Calculated properties

crystal, space group, method, atomic volume [Å³ per atom], expt.
Al2Zr5Si, "Cmcm, No. 63", r²SCAN, 20.4, -
r-BN, "R3m, No. 160", HSE06+D3, 8.8, BN (F-43m): volume = 5.91 Å³/atom (diffraction)
In2ZnTeS3, "P2/m, No. 10", HSE06+D3, 24.5, -
Ba2ScInO5, P4/nmm, r²SCAN, 16.0, -